Simulation summary

La2PtCu [Amm2, #38] by LDA -> formation enthalpy -0.62 eV atom⁻¹
Zr3TaC2N2 [R-3m, #166], +3% biaxial strain in the (0001) plane by r2SCAN+D3(BJ)-ATM -> calculated electronic band gap 0.00 eV
Ga4SiO8 [C2/m, #12], +3% biaxial strain in the (001) plane by r2SCAN -> static ε_r 16.9
IrCd2 [Fm-3m, #225] by r2SCAN -> calculated electronic band gap 0.00 eV
Na2AcYS4 [P2/m, #10], at 4.5 GPa by MS-PBEl -> average volume per atom 23.3 Å³ per atom
Mn4SSe3 [Cm, #8], on the lattice of Zn4SSe3 by HSE06 -> magnetic moment 2.50 μB per atom
NiPtF6 [R-3, #148] by RPA@r2SCAN (remark: doubtful: the cell and its end members may not have kept one structure) -> energy relative to the composition-weighted average of PtF3 and NiF3 in their R-3c forms -293.5 meV atom⁻¹
WTeCl4 [P-1, #2] by r2SCAN+D3(BJ) -> formation enthalpy -0.86 eV atom⁻¹
defect stannite ZnGa2Se4 [I-42m] by r2SCAN -> direction-averaged optical dielectric constant 6.829, zero-frequency electronic refractive index (directional average) 2.613
Ga3P2As [I-4m2, #119] by MACE-MPA-0 (machine-learned potential) -> average volume per atom 21.8 Å³ per atom
Al7P4Sb2As [P1, #1] by PBEsol -> formation enthalpy -0.40 eV atom⁻¹
MgY2Ag [P4/mmm, #123] by optB88-vdW -> electronic DOS in a window of about ±0.2 eV centered on the Fermi energy 0.955 states/eV per atom, mean carrier speed at the Fermi energy 2.632 10⁵ m/s
HfAgSn2 [P4/mmm, #123] by HSE06 -> electronic DOS in a window of about ±0.2 eV centered on the Fermi energy 0.396 states/eV per atom, mean carrier speed at the Fermi energy 6.005 10⁵ m/s
Sr2LaNbO6 [C2/m, #12], on the lattice of Ba2LaNbO6 by HISS -> calculated electronic band gap 5.30 eV
Sc2TiN3 [P-3m1, #164], on the lattice of Sc2HfN3 by HSE06 -> calculated electronic band gap 0.00 eV
Cs2SeI4 [I4/mmm] by r2SCAN+D4 -> lowest zone-centre optic mode frequency (negative when imaginary) 13.22 cm⁻¹, direction-averaged optical dielectric constant 3.692, zero-frequency electronic refractive index (directional average) 1.921
NaLuPoTe [R3m], 1 + 1 superlattice by r2SCAN -> conduction-band effective mass 0.45 m_0
MgAgTe2 [Amm2, #38] by PET-MAD-S 1.6 (machine-learned potential) -> average volume per atom 27.5 Å³ per atom
TiNb2Mn3 [P4/mmm, #123] by r2SCAN+rVV10 -> calculated electronic band gap 0.00 eV
RhCoP [F-43m] by HSE06 -> average volume per atom 12.4 Å³ per atom
Hf3Ge3N8 [R-3m, #166], +1.5% biaxial strain in the (11-20) plane by SevenNet-0 (machine-learned potential) -> average volume per atom 12.0 Å³ per atom
HgHfCl6 [R-3, #148], +4.5% uniaxial strain along [0001] by HISS -> calculated electronic band gap 3.91 eV
CeFeGe3 [I4mm, #107] by LDA -> average volume per atom 17.2 Å³ per atom
Cd4MgSTe4 [R3m, #160] by PBEsol -> lowest zone-centre optic mode frequency (negative when imaginary) 20.60 cm⁻¹
RbScMnCl6 [P312, #149] by HSE06 (remark: without LO-TO splitting) -> maximum zone-center phonon frequency (no LO-TO splitting) 318 cm⁻¹
Rb2Li2ThO4 [C2/m, #12], +2.25% biaxial strain in the (010) plane by rMS-RPBEl (remark: doubtful: the cell isn't fully relaxed) -> average volume per atom 17.7 Å³ per atom
RbIn4I5 [I4/m] by r2SCAN -> calculated minimum vertical band gap 2.018 eV
Y2O2S [P6_3/mmc, #194] by HSE06+BSE -> refractive index at 589 nm including excitonic effects 2.275 [measured: Y2O2S (P-3m1): refractive index = 2.15]
HgCd3S2Te2 [P3m1, #156], on the lattice of HgZn3S2Te2 by r2SCAN -> lowest zone-centre optic mode frequency (negative when imaginary) -31.31 cm⁻¹
VNiAs [P-62m, #189] by LDA (remark: doubtful: it includes the strain energy of another functional's geometry) -> formation enthalpy -0.45 eV atom⁻¹
CaLa2Se3 [P-3m1, #164] by PET-OMat-S (machine-learned potential) (remark: without LO-TO splitting) -> maximum zone-center phonon frequency (no LO-TO splitting) 185 cm⁻¹
Bi2Te3 [Cm, #8] by HISS -> calculated electronic band gap 0.85 eV [measured: Bi2Te3 (rhombohedral tetradymite, R-3m): band gap = 0.15 eV (spectroscopy)]